trigonal Ge5SnS4Se2 (space group P-3m1) | DFT-PBEsol | atomic volume 21 Å³ per atom
monoclinic ordered Ba1.5Sr1.5OSe2 (space group C2) | MACE-MPA-0+D3(BJ) (machine-learned potential) | atomic volume 28 Å³ per atom
hexagonal ordered CdCuSi0.5Ge0.5 (space group P-6m2) | SevenNet-0 (machine-learned potential) (remark: doubtful: it relaxed to a cell whose proportions differ from the given one's by over 8%; without LO-TO splitting) | top zone-centre optical mode 274 cm⁻¹
orthorhombic ZrSi2 (space group Cmmm) | DFT-r2SCAN | electron-phonon resistivity at 300 K 26 uOhm cm; vs experiment: ZrSi2 (Cmcm): resistivity = 35 μΩ cm (295 K)
trigonal Ta4W2Ru3 (space group P-3m1) | MS0 | theoretical VBM–CBM gap 0.0 eV
tetragonal MnCo5Pt2 (space group I4/mmm) | MS-B86bl | DOS within ~0.2 eV of E_F 0.496 states/eV per atom | spin polarisation in the vicinity of the Fermi level -23.06 % | largest single-site spin moment (m_max) 3.577 Bohr magnetons
trigonal ordered Ga0.75Al0.25As0.5Sb0.5 (space group P3m1), (11-20) in-plane biaxial strain of -3% | PET-MAD-S 1.6 (machine-learned potential) | softest optical mode frequency at q = 0 (negative if unstable) 40.60 cm⁻¹
MgHg3ZnTe5 (space group R3m), -1.2% uniaxial strain along [11-20] | mTASK | theoretical minimum direct band gap 0.416 eV
monoclinic Fe6Co4NiPt (space group C2/m) | PBEsol+SOC | magnetic moment per atom 2.0 μ_B/atom
rutile-type CaBr2 (space group P42/mnm) | DFT-r2SCAN | theoretical minimum direct band gap 5.010 eV
tetragonal ZnYSn2 (space group P4/mmm) | DFT-PBEsol | bulk modulus B_0 68 GPa
monoclinic BaPbZnO2Br2 (space group Cm) | revM06 | theoretical minimum direct band gap 5.645 eV
In2Ga2PSbAs2 (space group Pm) | AM05 | E_form -0.2 eV/atom
tetragonal BaAg2SiSe4 (space group I-42m) | r2SCAN+rVV10 | atomic volume 26 Å³ per atom
tetragonal AgNi2VS4 (space group P-42m) | DFT-PBEsol | atomic volume 20 Å³ per atom
AgNi2Ga (space group P4/mmm) | DFT-r2SCAN | atomic volume 13 Å³ per atom
monoclinic Pb3Zn2HgTe6 (space group C2/m), using the Pb3Sn2HgTe6 cell parameters | DFT-r2SCAN (remark: without LO-TO splitting) | top zone-centre optical mode 181 cm⁻¹
monoclinic MgCd5S4TeSe (space group Cm) | DFT-PBEsol | electron effective mass 0.12 m_0
CaLiAl (space group P-62m), on the lattice of CaMgAl | DFT-r2SCAN | average distance from each atom to its closest neighbor 3.023 Å | ⟨d⟩ from the Li site to its 12 NNs 3.308 Å
tetragonal La2Rh4NiPdB2 (space group I4/mmm), ε_[001] = -1.5%, uniaxial | DFT-HSE06 | theoretical VBM–CBM gap 0.0 eV
MgNb2O6 (space group Amm2) | MACE-MPA-0 (machine-learned potential) | atomic volume 18 Å³ per atom; vs experiment: MgNb2O6 (Pbcn): volume = 11.31 Å³/atom (diffraction)
ZrRh (space group Pnma) | DFT-HSE06 | theoretical VBM–CBM gap 0.0 eV; vs experiment: ZrRh (phase not stated): band gap = 0 eV (a metal, no gap)
cubic Hf3ZnN (space group Pm-3m) | MS1 | DOS within ~0.2 eV of E_F 0.507 states/eV per atom
CdAlSbSe (space group R3m) | DFT-PBEsol | atomic volume 29 Å³ per atom
tetragonal ordered Hg0.5Zn0.5Te (space group I-42d) | HISS | theoretical minimum direct band gap 1.358 eV
monoclinic KSnFI2 (space group P21/m), (001) in-plane biaxial strain of -3% | HSE06+D3(BJ) (remark: without LO-TO splitting) | top zone-centre optical mode 402 cm⁻¹
tetragonal ordered ZnS0.75Te0.25 (space group P-4m2) | PET-OMat-S (machine-learned potential) | average lattice thermal conductivity at room temperature 8.867 W/m·K | basal-plane (⊥ c) lattice thermal conductivity at room temperature 10.07 W/m·K | c-axis lattice thermal conductivity at room temperature 6.458 W/m·K | average lattice thermal conductivity of the isotopically pure crystal at room temperature 9.217 W/m·K
Cs2PdCl6 (space group Fm-3m) | DFT-PBEsol | VRH Poisson's ratio 0.262 | longitudinal acoustic velocity (polycrystalline average) 2.366 km/s | v_t (polycrystal) 1.345 km/s | θ_D from the mean sound velocity 144.5 K
orthorhombic ordered Sr0.5Ca0.5I2 (space group Cmmm) | DFT-PBEsol | theoretical VBM–CBM gap 3.4 eV
Co4Al3Ge (space group P4/mmm), -3% biaxial strain in the (001) plane | DFT-PBEsol | out-of-plane strain normal to (001) 4.178 %
tetragonal HgZn8 (space group I4/mmm) | MACE-MPA-0 (machine-learned potential) (remark: without LO-TO splitting) | top zone-centre optical mode 139 cm⁻¹
hexagonal LiCuS (space group P63/mmc) | vdW-DF-cx | softest optical mode frequency at q = 0 (negative if unstable) -64.23 cm⁻¹